{"compound": "Hf2NaN3", "space_group": "P-3m1, no. 164", "system": "(0001) in-plane biaxial strain of +1%", "method": "DFT (PBEsol)", "lowest q = 0 optical phonon frequency ν_opt (minus sign if imaginary) [cm^-1]": 69.95}
{"compound": "NbKRb2O4", "space_group": "I-42m, no. 121", "method": "r2SCAN meta-GGA", "bulk modulus [GPa]": 32}
{"compound": "Ge8SiC", "space_group": "Imm2, no. 44", "system": "(001) in-plane biaxial strain of -1.2%", "method": "r2SCAN meta-GGA", "longest center-to-vertex distance in the C coordination polyhedron [Å]": 2.170, "out-of-plane strain ε⊥ for the (001) orientation [%]": 0.835}
{"compound": "CsSnCl3", "space_group": "I4/mcm", "method": "HSE06 hybrid DFT", "enthalpy of formation [eV atom⁻¹]": -1.51}
{"compound": "AgPtMo2", "space_group": "Pmm2, no. 25", "method": "r2SCAN meta-GGA", "near-Fermi-level density of states (DOS, window half-width ≈ 0.2 eV) [states/eV per atom]": 0.536, "mean Fermi speed [10⁵ m/s]": 4.245, "Drude ħω_p (rms average over x, y and z) [eV]": 4.730, "product of resistivity and electron mean free path, averaged over directions [10⁻¹⁶ Ω m²]": 11.79}
{"compound": "BiLaO2Se", "space_group": "P21/m, no. 11", "system": "ε_[001] = -3%, uniaxial", "method": "r2SCAN meta-GGA", "lattice parameter along the a axis [Å]": 6.876, "unit cell dimension b [Å]": 4.152, "lattice parameter c [Å]": 7.643, "density ρ [g/cm³]": 7.252, "average nearest-neighbor distance [Å]": 2.452, "shortest La nearest-neighbour distance [Å]": 2.370}
{"compound": "Si2CGe", "space_group": "Fmm2", "system": "-2.4% uniaxial strain along [001]", "method": "SCAN+rVV10", "cell volume per atom [Å^3/atom]": 16.0}
{"compound": "PdTa", "space_group": "P4/mmm, no. 123", "method": "SevenNet-l3i5 (machine-learned potential)", "cell volume per atom [Å^3/atom]": 16.5}
{"compound": "Ga4NP2As", "space_group": "Amm2, no. 38", "method": "PET-OMAD-S (machine-learned potential)", "cell volume per atom [Å^3/atom]": 18.3}
{"compound": "Pd5In2Cu", "space_group": "I4/mmm", "method": "r2SCAN meta-GGA", "resistivity ρ at 300 K [μΩ cm]": 9.2}
{"compound": "CuCNSe", "space_group": "P63mc, no. 186", "method": "HSE06 hybrid DFT", "calculated VBM–CBM gap [eV]": 3.13}
{"compound": "RhVSb", "space_group": "F-43m, no. 216", "system": "at 5 gigapascals", "method": "DFT (PBEsol)", "net magnetic moment μ [μB per atom]": 0.33}
{"compound": "HfBaAs2O8", "space_group": "C2/m, no. 12", "method": "DFT (PBEsol)", "Debye temperature from elastic constants [K]": 327.3}
{"compound": "Ga2MnSO3", "space_group": "P1, no. 1", "method": "DFT (PBEsol)", "remark": "not the ground state", "electron band mass [m_e]": 0.24}
{"compound": "Ir2YLaB2N2", "space_group": "P4mm, no. 99", "method": "rev-vdW-DF2", "calculated VBM–CBM gap [eV]": 0.00}
{"compound": "manganese monogermanide (MnGe)", "space_group": "P213, no. 198", "system": "at 5 gigapascals", "method": "r2SCAN meta-GGA", "cell volume per atom [Å^3/atom]": 13.1}
{"compound": "ZrPbP2O8", "space_group": "P-3m1, no. 164", "method": "HSE06+BSE", "binding energy Eb of the lowest-energy direct exciton [eV]": 0.935, "first bright exciton energy EX [eV]": 4.989, "n at 589 nm including e–h interaction": 1.956}
{"compound": "TiPtCu4", "space_group": "F-43m", "method": "DFT (PBEsol)", "cell volume per atom [Å^3/atom]": 12.5}
{"compound": "GaAl3P2Bi2", "space_group": "R3m, no. 160", "method": "SevenNet-0 (machine-learned potential)", "lowest q = 0 optical phonon frequency ν_opt (minus sign if imaginary) [cm^-1]": 32.15}
{"compound": "MgCdSnS3", "space_group": "P3m1", "method": "DFT (PBEsol)", "remark": "doubtful", "average ε∞": 11.18, "polarization-averaged long-wavelength refractive index": 3.343}
{"compound": "Pd2InCu3", "space_group": "P4/mmm", "method": "HSE06 hybrid DFT", "cell volume per atom [Å^3/atom]": 14.6}
{"compound": "calcium titanate (CaTiO3)", "space_group": "Imma, no. 74", "method": "r2SCAN+D3(BJ)", "average ε∞": 5.619, "polarization-averaged long-wavelength refractive index": 2.370, "experiment": "CaTiO3 (Pnma): electronic permittivity = 6 (square of refractive index); CaTiO3 (perovskite, Pnma): refractive index = 2.34 (at 589 nm)"}
{"compound": "In2Al2N3P", "space_group": "Cm", "method": "HSE03", "calculated VBM–CBM gap [eV]": 0.40}
{"compound": "In2GaAsSb2", "space_group": "P-4m2", "method": "PET-MAD-S 1.6 (machine-learned potential)", "C44 [GPa]": 33.19, "ν (Hill average)": 0.282, "empirically estimated Vickers hardness [GPa]": 3.719, "vL (polycrystal) [km s⁻¹]": 3.817, "polycrystalline transverse sound velocity [km s⁻¹]": 2.103, "Debye temperature from elastic constants [K]": 222.8}
{"compound": "vanadium phosphide (VP)", "space_group": "I41md, no. 109", "method": "r2SCAN+rVV10", "cell volume per atom [Å^3/atom]": 13.1, "experiment": "VP (P63/mmc): volume = 13.62 Å³/atom (diffraction)"}
{"compound": "Ag3ScAs2O8", "space_group": "C2/m, no. 12", "method": "B3PW91", "calculated minimum direct band gap [eV]": 3.102}
{"compound": "tungsten trisulfide (WS3)", "space_group": "Im-3, no. 204", "method": "r2SCAN meta-GGA", "enthalpy of formation [eV atom⁻¹]": -0.39}
{"compound": "In5PtCa", "space_group": "P4/mmm, no. 123", "method": "DFT (PBEsol)", "bulk modulus [GPa]": 64}
{"compound": "Ga6Sr4O12Te", "space_group": "I-43m, no. 217", "method": "LC-ωPBE", "remark": "without LO-TO splitting", "highest-frequency Γ mode without LO–TO splitting [cm^-1]": 855}
{"compound": "GaInLi2Se4", "space_group": "I-4, no. 82", "system": "uniaxial strain ∥ [001]: +3%, transverse dimensions constant", "method": "DFT (PBEsol)", "strain energy Es [meV atom⁻¹]": 3.432, "σ (uniaxial, tension positive) [GPa]": 1.494}
{"compound": "indium monosulfide (InS)", "space_group": "Pnnm, no. 58", "system": "(100) in-plane biaxial strain of -1%", "method": "PET-OMat-S (machine-learned potential)", "cell volume per atom [Å^3/atom]": 26.9, "experiment": "unstrained InS (Pnnm): volume = 23.29 Å³/atom (diffraction)"}
{"compound": "ZnBa2", "space_group": "C2/m, no. 12", "method": "r2SCAN meta-GGA", "near-Fermi-level density of states (DOS, window half-width ≈ 0.4 eV) [states/eV per atom]": 0.935}